At the DFT (PBEsol) level, Mn2Co3Si (space group Cmmm, no. 65) shows a net magnetic moment μ of 1.50 μB/atom. At the r²SCAN+D4 level, tellurium(VI) oxide (TeO3) (space group P-42_1c, no. 114) (P = 2 GPa) shows a theoretical energy band gap of 0.74 eV. Measurements on TeO3 (R-3c) at ambient pressure find an optical gap of 3.1 eV (at an unstated temperature, by diffuse reflectance). According to DFT (r2SCAN), GaNbO4 (space group C2/m) (-0.75% uniaxial strain along [100]) has a volume of 12.5 Å3/atom. When unstrained GaNbO4 (C2) is measured, the volume is 12.59 Å³/atom (diffraction). According to hybrid DFT (HSE06), Al6N3PAs2 (space group P3m1, no. 156) has a theoretical energy band gap of 0.00 eV. At the DFT (LDA) level, V2CS (space group P63/mmc) shows a volume of 10.7 Å3/atom. According to mBEEF, rock-salt BaS (space group Fm-3m) (+0.8% biaxial strain in the (111) plane) has a volume of 33.8 Å3/atom. When unstrained BaS (Fm-3m) is measured, the volume is 32.58 Å³/atom (diffraction). According to OFR2, VSnPtS6 (space group Cm, no. 8) has a DOS within ~0.2 eV of E_F of 0.268 states/eV per atom, a spin polarisation near the Fermi level of 78.59 % and a maximum site-projected spin moment of 1.112 μ_B. According to WC, Ti4PbSiN2 (space group P2/m, no. 10) has a volume of 13.8 Å3/atom. According to hybrid DFT (HSE06), Ti2TaVGe2 (space group Immm, no. 71) has a theoretical energy band gap of 0.00 eV. According to hybrid DFT (HSE06), Co9AgSn2 (space group P-3m1, no. 164) has a net magnetic moment μ of 1.37 μB/atom. According to DFT (r2SCAN), Sc3As2Se (space group P-3m1, no. 164) (ε_[11-20] = +0.5%, uniaxial) has a DOS within ~0.2 eV of E_F of 0.284 states/eV per atom, a total energy per atom referenced to zero strain of 0.189 meV atom⁻¹ and a uniaxial tensile stress (negative in compression) of 0.682 GPa. At the DFT (PBEsol) level, TiNbV2N4 (space group P4/mmm, no. 123) shows a volume of 9.3 Å3/atom. According to DFT (LDA), double perovskite Ba2CoMoO6 has a net magnetic moment μ of 0.30 μB/atom. According to PET-MAD-S 1.6 (machine-learned potential), Ca2Mg5Si3 (space group P4mm, no. 99) (remark: without LO-TO splitting) has an ω_max(Γ) of 408 cm^-1. At the PET-MAD-S 1.6 (machine-learned potential) level, LaZnHfAs3 (space group P2_1/m, no. 11) (ε_[001] = -1.2%, uniaxial) shows a total energy per atom referenced to zero strain of 1.087 meV atom⁻¹ and a uniaxial tensile stress (negative in compression) of -1.254 GPa. At the LAK level, In3AlNAs3 (space group P3m1, no. 156) (remark: doubtful: it includes the strain energy of another functional's geometry) shows a heat of formation of -0.23 eV atom⁻¹. At the r²SCAN+SOC level, Y3RuPb3Ge2 (space group P-62m, no. 189) shows a heat of formation of -0.51 eV atom⁻¹. At the DFT (r2SCAN) level, Pt2SbN3 (space group P2_1, no. 4) shows a DOS within ~0.4 eV of E_F of 0.198 states/eV per atom. At the WC level, InGa4AlN6 (space group P3, no. 143) shows an electron band mass of 0.17 m0. According to MACE-MPA-0 (machine-learned potential), an ultrathin sheet of TaMoS2Se2 (uniaxially strained by +2% along a shortest lattice vector) has a total energy per atom referenced to zero strain of 3.034 meV atom⁻¹ and a 2D uniaxial stress σ (positive in tension) of 1.460 N/m. At the r²SCAN+rVV10 level, Re3SSe5 (space group Cm, no. 8) shows a volume of 20.2 Å3/atom. According to DD-r²SCANH, Al4GaP5 (space group I-4) has a theoretical energy band gap of 2.48 eV. At the WC level, Bi3Se3O (space group P6_3/m, no. 176) shows a theoretical energy band gap of 0.00 eV. According to DFT (PBEsol), Ti3AuIn2 (space group P4/mmm) (+3% biaxial strain in the (001) plane) has a volume of 18.2 Å3/atom.